First-principles data

Within rigid-ion Morse (force field), ordered Sn$_{0.5}$Ge$_{0.5}$O$_2$ in I$\bar{4}$m2 is found to have a shear modulus (Hill average) of 84.24 GPa, a Young's modulus (Hill average) of 221.5 GPa, an elastic constant C11 of 370.6 GPa, an elastic constant C12 of 139.2 GPa, an elastic constant C13 of 139.7 GPa and an elastic constant C33 of 249.6 GPa.
Within B3LYP, GeSi2 in P3m1 is found to have a calculated band gap of 1.71 eV.
Within vdW-DF2, Ca2Hf2SiCl5 in Immm is found to have a volume of 25.2 Å³/atom.
Within PBEsol, tetragonal YOCl in P4/nmm is found to have a calculated band gap of 5.10 eV.
Within LDA, B2 MgAg (in the unit cell of AgCd) is found to have a mean distance to the nearest neighbour of 2.832 Å and a mean distance from the Mg site to its 8 nearest neighbours of 2.832 Å.
Within PET-OMat-S (machine-learned potential), CoInK$_2$F$_6$ in Fm$\bar{3}$m (remark: without LO-TO splitting) is found to have a top optical phonon of 413 cm-1.
WTaS$_4$ in P$\bar{6}$m2 was studied in PBE (remark: doubtful: it includes the strain energy of another functional's geometry), where its energy of formation equals -0.97 eV/atom.
Within r²SCAN+rVV10, GaIn$_7$GeSe$_7$ in P3m1 is found to have a density of 5.481 g/cm³, a mean distance to the nearest neighbour of 2.631 Å, a lattice constant a of 3.951 Å, a lattice constant c of 33.59 Å and a mean distance from the Ge site to its 3 nearest neighbours of 2.813 Å.
CuKH$_3$ in I4/mcm (under uniaxial strain of +2.4% in the [110] direction) was studied in PBEsol, where its lattice constant a equals 5.647 Å, its lattice constant c equals 6.987 Å, its density equals 3.154 g/cm³, its shortest distance from K to its first shell of neighbours equals 2.656 Å, its longest distance from K to its first shell of neighbours equals 2.825 Å and its mean transverse strain equals -1.168 %.
Al$_2$GaSb$_3$ in P3m1 (at 2 GPa) was studied in PET-OMat-S (machine-learned potential), where its lowest optical phonon at the zone centre (negative if imaginary) equals 40.58 cm⁻¹.
FePtCo in P3m1 was studied in PET-OMat-S (machine-learned potential), where its elastic constant C11 equals 281.6 GPa, its elastic constant C12 equals 115.1 GPa, its elastic constant C13 equals 131.2 GPa, its elastic constant C33 equals 318.4 GPa and its elastic constant C44 equals 6.69 GPa.
Within SevenNet-0 (machine-learned potential), ordered Nb$_{0.5}$Ta$_{0.5}$W in P4/mmm is found to have a lowest optical phonon at the zone centre (negative if imaginary) of 55.78 cm⁻¹.
Ni$_6$LiGe$_4$ in R$\bar{3}$m was studied in PBE, where its net moment equals 0.00 μB/atom.
potassium hexafluoroplatinate(IV) in P$\bar{3}$m1 was studied in r2SCAN, where its lowest optical phonon at the zone centre (negative if imaginary) equals 52.49 cm⁻¹, its mean electronic relative permittivity equals 2.355, its long-wavelength refractive index (mean over directions) equals 1.535 and its birefringence (extraordinary less ordinary index) equals -0.041. Measurements on it find a refractive index of 1.528 (powder, at 589 nm, in the basal plane, grain immersion in white light).
CuAu-ordered Ga$_{0.5}$Al$_{0.5}$As (under uniaxial strain of +2% in the [001] direction) was studied in PET-OMat-S (machine-learned potential) (remark: without LO-TO splitting), where its top optical phonon equals 357 cm-1.
Within PBE, WCuKN$_2$ in P$\bar{4}$m2 is found to have a lattice constant a of 3.695 Å, a lattice constant c of 6.256 Å, a density of 6.114 g/cm³ and a mean distance to the nearest neighbour of 2.220 Å.
SnNiCu$_2$ in Amm2 (+2% biaxial strain in (001), no Poisson relaxation) was studied in PBEsol, where its mean distance to the nearest neighbour equals 2.582 Å, its shortest distance from Sn to its first shell of neighbours equals 2.672 Å and its longest distance from Sn to its first shell of neighbours equals 2.776 Å.
Pt$_3$Zn$_3$Si$_2$ in Pmmm was studied in MACE-MPA-0 (machine-learned potential) (remark: without LO-TO splitting), where its top optical phonon equals 219 cm-1.
Cu$_2$SrGe$_2$ in I4/mmm was studied in PBE, where its energy of formation equals -0.38 eV/atom.
WNbS$_3$Se in P3m1 ((0001) in-plane biaxial strain of -2%) was studied in PBE+D3(BJ), where its density of states within about 0.2 eV of the Fermi level equals 0.474 states/eV per atom, its energy relative to the unstrained cell equals 12.80 meV/atom and its mean in-plane stress, positive in tension equals -5.363 GPa.
rhombohedral graphite (carbon) (initial space group R$\bar{3}$m) was studied in rev-vdW-DF2, where its lattice constant a equals 2.466 Å, its lattice constant c equals 9.891 Å, its density equals 2.298 g/cm³, its mean distance to the nearest neighbour equals 1.424 Å and its shortest distance from C to another atom equals 1.424 Å. Experiment gives C (R-3m) a = 2.46 Å (3R graphite). Experiment gives C (graphite, P63/mmc) a density of 2.267 g/cm³ (288 K, natural mineral).
Within SevenNet-l3i5 (machine-learned potential), niobium pentoxide in Cmmm (under uniaxial strain of -1.2% in the [100] direction) is found to have a volume of 14.4 Å³/atom. In the lab, unstrained Nb2O5 (C2/c) shows a volume of 11.91 Å³/atom (diffraction).
ordered Ga$_{0.5}$Al$_{0.5}$N in P4/mmm (in the unit cell of ScAlN$_2$) was studied in PBEsol, where its bulk modulus equals 147 GPa.
Within PBEsol, TiNbMo2 in Imm2 is found to have a longest distance from Ti to its first shell of neighbours of 3.156 Å.
Within PET-MAD-S 1.6 (machine-learned potential), SiPd in I$\bar{4}$m2 is found to have a volume of 15.5 Å³/atom. Measurements on SiPd (Pnma) find a volume of 14.51 Å³/atom (diffraction).
aluminum niobate in P$\bar{4}$m2 was studied in PBEsol0, where its calculated smallest direct gap equals 4.338 eV.
PtTe2 in P-3m1 (at 3 GPa) was studied in LDA (remark: doubtful), where its mean Fermi velocity equals 6.071 10⁵ m/s.
Within PBEsol, SnGe$_2$O$_6$ in C2 ((010) in-plane biaxial strain of +2%) is found to have a mean electron mass of 0.39 m_e.
WCoP in Pnma (at 3 GPa) was studied in PBE, where its longest distance from W to its first shell of neighbours equals 3.084 Å and its change in volume equals -1.072 %.
Within PBE, an isolated sheet of Ta$_3$S$_5$Te (biaxial in-plane strain ε = +2%) (remark: doubtful) is found to have a density of states within about 0.2 eV of the Fermi level of 0.340 states/eV per atom.
Within PET-MAD-S 1.6 (machine-learned potential), GeGa$_2$Te$_4$ in I$\bar{4}$m2 is found to have a lowest optical phonon at the zone centre (negative if imaginary) of -106.2 cm⁻¹.
Within PBEsol, PdBi in Pm$\bar{3}$m is found to have a calculated band gap of 0.00 eV. Experiment gives PdBi (orthorhombic, Cmc21) a band gap of 0 eV (a metal, no gap).